Ga7Te10 (R32, rhombohedral)
functional: DFT (LDA)
remark: doubtful: it includes the strain energy of another functional's geometry
heat of formation: -0.24 eV per atom
expt.: formation enthalpy = -958 kJ/mol (relying on a tabulated enthalpy of Ga₂Te₃, at 298 K, by the electromotive force method)

Sc2Co2Si (C2/c, monoclinic)
functional: DFT (LDA)
remark: doubtful: it includes the strain energy of another functional's geometry
heat of formation: -0.69 eV per atom

LiInSi2O6 pyroxene
functional: mBEEF
remark: doubtful: it includes the strain energy of another functional's geometry
heat of formation: -2.70 eV per atom

MnFe6Al5 (Cmmm, orthorhombic)
functional: hybrid DFT (HSE06)
remark: doubtful: it includes the strain energy of another functional's geometry
heat of formation: 0.13 eV per atom

ordered BaPt2As0.75P0.25 (C222, orthorhombic)
functional: DFT (PBEsol)
heat of formation: -0.75 eV per atom

ordered BaS0.2Se0.8 (Immm, orthorhombic)
functional: GAM
remark: doubtful: it includes the strain energy of another functional's geometry
heat of formation: -1.78 eV per atom

AuSnInSe3 (Cmcm, orthorhombic)
functional: r2SCAN+D3(BJ)-ATM
heat of formation: -0.45 eV per atom

Zr4AsSe2S3 (C2/m)
functional: r2SCAN+D3(BJ)-ATM
remark: doubtful: it includes the strain energy of another functional's geometry
heat of formation: -1.68 eV per atom

V2MnGeN (I4/mcm, tetragonal)
functional: DFT (PBEsol)
heat of formation: -0.66 eV per atom

Ta4AuC3 (P6_3/mmc, hexagonal)
functional: r2SCAN+D3(BJ)-ATM+SOC
heat of formation: -0.64 eV per atom

MnFe3 (P4/mmm, tetragonal)
functional: DFT (PBEsol)
heat of formation: 0.04 eV per atom

PdAuNiSn2 (P3m1)
functional: PET-OMat-S (machine-learned potential)
heat of formation: -0.25 eV per atom

Hf5NbRu4 (P4/mmm, tetragonal)
functional: DFT (PBEsol)
heat of formation: -0.59 eV per atom

MgLa2SnO6 (R-3, rhombohedral)
functional: MACE-MPA-0 (machine-learned potential)
heat of formation: -2.95 eV per atom

Ti4TaRu (C2/m)
functional: hybrid DFT (HSE06)
remark: doubtful: it includes the strain energy of another functional's geometry
heat of formation: -0.30 eV per atom

TaNi4P2 (P4_2/mnm, tetragonal)
functional: MACE-MPA-0 (machine-learned potential)
heat of formation: -0.58 eV per atom

Mg3S2Se (Immm, orthorhombic)
functional: r2SCAN+SOC
remark: doubtful: it includes the strain energy of another functional's geometry
heat of formation: -1.61 eV per atom

Y5SbBi4 (Immm)
functional: DFT (r2SCAN)
heat of formation: -1.20 eV per atom

ScPdAu4 (C2/m)
functional: PET-OMAD-S (machine-learned potential)
heat of formation: -0.51 eV per atom

La3RhAl3Sn2 (P-62m, hexagonal)
functional: rev-vdW-DF2
remark: doubtful: it includes the strain energy of another functional's geometry
heat of formation: -0.70 eV per atom

Co5Pd4Ni (P3m1, trigonal)
functional: DFT (PBEsol)
heat of formation: 0.09 eV per atom

Ta2MoS5Se (Cm), sheet, 1 layer
functional: HSE06+D3(BJ)
remark: doubtful: it includes the strain energy of another functional's geometry
heat of formation: -0.97 eV per atom

TaNiP (Pnma, orthorhombic)
functional: DFT (PBEsol)
heat of formation: -0.87 eV per atom

ordered Sc3Cu2Al0.5In0.5 (I4/mmm, tetragonal)
functional: DFT (r2SCAN)
heat of formation: -0.36 eV per atom